First-principles data

| Compound | Space group | System | Functional | Result | lab value |
|---|---|---|---|---|---|
| (112)-oriented tetragonal Cu2LaSn2 surface | P4/nmm | - | DFT (r2SCAN) | γ_surf 0.97 J/m^2 | - |
| orthorhombic Fe5Si3Zr | Pnma | - | DFT (r2SCAN) | volume 12.9 Å³ per atom | - |
| Sm2Ti2O7 | Fd-3m | - | DFT (r2SCAN) | formation energy per atom -3.60 eV/atom | - |
| Sr3HgO | Pm-3m | - | r²SCAN+rVV10 | formation energy per atom -1.42 eV/atom | - |
| Y2AlGe3 | Pnma | - | DFT (PBEsol) | volume 20.4 Å³ per atom | - |
| orthorhombic B2BeC2 | Pmmn | - | hybrid DFT (HSE06) | calculated minimum direct energy gap 1.68 eV | - |
| (100)-oriented orthorhombic IrSe16W7 surface | Amm2 | - | r²SCAN+rVV10 | γ_surf 0.20 J/m^2 | - |
| orthorhombic InPt2Tb | Pnma | - | DFT (r2SCAN) | volume 20.2 Å³ per atom | - |
| trigonal Ag2HfO8P2 | P-3 | start: r²SCAN | G0W0@r²SCAN | lowest direct r2SCAN+G0W0 bandgap 5.86 eV; difference between the direct and fundamental band gaps (G0W0 from r2SCAN) 0.11 eV | - |
| (101)-oriented monoclinic Se7Sn5 surface | C2/m | - | r²SCAN+rVV10 | electron work function 4.99 eV | - |
| zinc-blende CGe | F-43m | - | hybrid DFT (HSE06) | calculated minimum direct energy gap 4.54 eV | - |
| trigonal B18Pd42S | P3 | spin polarisation off | DFT (r2SCAN) | calculated density 9.77 g/cm^3; atomisation energy per atom 4.93 eV/atom; N(EF) 0.302 per eV per atom | - |
| NiGa14AlO24 | P1 | - | HSEsol | formation energy per atom -2.06 eV/atom | - |
| (10-10)-oriented AlCNb2 MAX phase surface | P63/mmc | - | the study of adsorption in HSE06 (starting from r²SCAN's structures) | DFT-HSE06 adsorption energy of atomic hydrogen -0.65 eV | - |
| tetragonal Ga2SnTe | I-42d | - | hybrid DFT (HSE06) | calculated minimum direct energy gap 0.70 eV; calculated electronic band gap Eg with SOC included 0.50 eV | - |
| (010)-oriented triclinic Au8Sn3 surface | P-1 | - | DFT (r2SCAN) | γ_surf 0.60 J/m^2 | - |
| (211)-oriented cubic AcAg surface | Pm-3m | - | DFT (r2SCAN) | electron work function 2.75 eV | - |
| tetragonal Co3Fe2Mn | P4/mmm | - | OFR2 | volume 11.3 Å³ per atom | - |
| hexagonal Ga3Nb2Ti3 | P63/mcm | - | DFT (r2SCAN) | volume 16.9 Å³ per atom | - |
| orthorhombic GeO4Ti | Cmcm | - | DFT (r2SCAN) | relative mass loss Δm/m0 for the first O2 release step 17.3 % | - |
| orthorhombic O4SnZr | Cmmm | - | DFT (r2SCAN) | formation energy per atom -2.77 eV/atom | - |
| NaBa3IrO6 | R-3c | - | DFT (r2SCAN) | volume 16.1 Å³ per atom | volume = 16.02 Å³/atom (diffraction) |
| β-O5V2 | P21/m | manganese replacing vanadium | r²SCAN+rVV10, against HSE06's band edges | defect donor level below the conduction band edge 1.70 eV; ionization energy of the deepest defect level, measured from the nearer band edge 1.19 eV; defect luminescence band maximum 1.20 eV; classical carrier capture barrier ΔEb 0.72 eV | - |
| (010)-oriented monoclinic CTaTi3 surface | C2/m | - | BEEF-vdW, on RPBE's structures | energy of adsorption Ead of chlorine at the BEEF-vdW level -2.63 eV | - |